Computed values

When neutral Te on the Sb site (Te_Sb) in Y₂SbTe (space group R3̄m, rhombohedral) (28 atoms/cell) is calculated with DFT-PBEsol, the DOS within ~0.4 eV of EF is 0.404 states/eV per atom.

When the (100) surface of K2AgAuS2 (space group C2/m) (12.1 Å film) is calculated with DFT-HSE06, the avg. NN distance rNN is 2.633 Å, the slab thickness between the outermost nuclei is 13.97 Å and the shortest interatomic distance is 2.308 Å.

When a neutral Ti vacancy in TiVInC (space group P-3m1) (32-atom cell) is calculated with DFT-HSE06, the DOS within ~0.4 eV of EF is 0.487 states/eV per atom.

We ran rVV10 on a two-dimensional (2D) nanosheet of RhTeCl (space group C2/m, monoclinic) (1 ML) and found that its calculated Eg^dir is 1.055 eV. Measurements on bulk RhTeCl (C2/m) find a band gap of 0.7 eV (295 K, transmission EELS excitation onset).

When the (110) surface of Pb4SSe2Te (space group P4/mmm) (15.4 Å film) is calculated with DFT-PBEsol, the E_vac − E_VBM is 4.29 eV.

We ran WC on Zn substituting for Ni in Ni2AuSn4 (space group R-3m) (1 in 8) (remark: doubtful: it includes the strain energy of another functional's geometry) and found that its substitution energy is 0.84 eV.

We ran DFT-r2SCAN on the (100) surface plane of Au₂CuSn₃ (space group C2/m, monoclinic) (13.0 Å thick) and found that its DOS within ~0.2 eV of EF is 0.361 states/eV per atom.

We ran DFT-HSE06 on Ru incorporated on the Fe sublattice (Ru_Fe) in FeIr₂ (space group P3̄m1, trigonal) (1 out of 9) and found that its DOS within ~0.4 eV of EF is 0.662 states/eV per atom, its spin polarisation in the vicinity of the Fermi level is 5.56 %, its net spin magnetic moment per cell is 27.37 μB and its maximum local spin moment is 3.499 μB.